delafossite CuO<sub>2</sub>Sc in R-3m by DFT-r2SCAN => calculated band gap 2.51 eV [expt.: optical gap = 3.88 eV (3-layer polytype, powder, UV-vis absorption spectra)]
MgSi<sub>8</sub>Ti<sub>11</sub> in P4/m, -0.8% biaxial strain in the (001) plane by PET-MAD-S 1.6 (machine-learned potential) => volume 15.2 Å³ per atom